MACE-MPA-0+D3(BJ) (machine-learned potential) predicts that Ge3N4 (P31c) (-1.2% uniaxial strain along [11-20]) has an average volume per atom of 13 Å^3/atom.
TM predicts that zinc-blende GeSn (ε_biax = +4.5% in the (001) plane) (remark: doubtful: the differences between the cells may be largely numerical noise or rounding) has an average volume per atom of 29 Å^3/atom.
GAM predicts that BaClO2Sb (Cmcm, #63) has an average volume per atom of 22 Å^3/atom. As measured, it has a volume of 20.63 Å³/atom (diffraction).
r2SCAN+D3(BJ)-ATM predicts that O4ScTa (C2/m, #12) has an average volume per atom of 14 Å^3/atom.
HSE06 predicts that LaYCo (Immm) has an average volume per atom of 26 Å^3/atom.
r²SCAN predicts that AsGeRh2Y (I4mm, #107) has an average volume per atom of 17 Å^3/atom.
HISS predicts that BaCuSn3 (I4mm) has an average volume per atom of 27 Å^3/atom.
PET-OMat-S+D3(BJ) (machine-learned potential) predicts that AlBP2 (R3m) has an average volume per atom of 16 Å^3/atom.
r²SCAN gives Cu2LiSb2 (I4/mmm, #139) an average volume per atom of 21 Å^3/atom.
TM predicts that AuGaZr6 (Pm-3, #200) has an average volume per atom of 20 Å^3/atom.
optB88-vdW predicts that Al3Co2 (P-3m1, #164) has an average volume per atom of 14 Å^3/atom.
GGA-PBEsol gives Ni2PtTi (P4/mmm, #123) an average volume per atom of 13 Å^3/atom.
HSE12s gives AlAu2La (R-3m, #166) an average volume per atom of 23 Å^3/atom.
HSE12s predicts that Cd3MnO4 (Pmmm, #47) has an average volume per atom of 12 Å^3/atom.
MACE-MPA-0 (machine-learned potential) gives O2Ru2S4Sr (C2, #5) (ε_biax = +2% in the (001) plane) (remark: doubtful: it relaxed to a cell whose proportions differ from the given one's by over 8%) an average volume per atom of 19 Å^3/atom.
r2SCAN+rVV10 predicts that ZrNbAl4 (F-43m) (+0.5% biaxial strain in the (001) plane) has an average volume per atom of 17 Å^3/atom.
GGA-PBEsol predicts that FH4K5 (R-3m, #166) has an average volume per atom of 21 Å^3/atom.
GGA-PBEsol gives Ba2HfPtO6 (Fm-3m) an average volume per atom of 13 Å^3/atom.
LDA predicts that BiLaO2Te (I4mm, #107) has an average volume per atom of 20 Å^3/atom.
r²SCAN predicts that MgZn4O5 (I4/mmm) has an average volume per atom of 10 Å^3/atom.
r²SCAN predicts that Co2GaV (P4/mmm, #123) has an average volume per atom of 12 Å^3/atom. Measurements on Co2GaV (Fm-3m) find a volume of 12.08 Å³/atom (diffraction).
r²SCAN predicts that ClCsI4Rb4 (Immm, #71) has an average volume per atom of 49 Å^3/atom.
MACE-MPA-0 (machine-learned potential) predicts that Br4K2NaRb (P2/m, #10) has an average volume per atom of 37 Å^3/atom.
SevenNet-l3i5 (machine-learned potential) predicts that CuO4Sr2Zn (P4/mmm, #123) has an average volume per atom of 16 Å^3/atom.
r2SCAN+D3(BJ) gives S3SnTeV (P3m1, #156) an average volume per atom of 22 Å^3/atom.
HSE06 gives CuRh2Ti3 (Cmmm, #65) an average volume per atom of 14 Å^3/atom.
LDA predicts that Ti2Cd (P63/mmc) (remark: doubtful) has an average volume per atom of 17 Å^3/atom. Experimentally, Ti2Cd (I4/mmm) has a volume of 18.36 Å³/atom (diffraction).
HISS+SOC predicts that yavapaiite-type BaGeO8P2 has an average volume per atom of 13 Å^3/atom. Experimentally, it has a volume of 12.95 Å³/atom (293 K, diffraction).
PET-OMAD-S (machine-learned potential) predicts that As3Be2PSn2 (C2, #5) (ε_biax = +3% in the (001) plane) has an average volume per atom of 22 Å^3/atom.
rVV10 predicts that Mo3S3Se2Te (P3m1, #156) ([1-100] axis strained uniaxially by -0.8%) has an average volume per atom of 21 Å^3/atom.
HSE06 predicts that AsBiSb2Sc4 (P2/m, #10) (ε_biax = -2.4% in the (001) plane) has an average volume per atom of 24 Å^3/atom.
optB86b-vdW gives Mo3N2 (R-3c, #167) an average volume per atom of 11 Å^3/atom.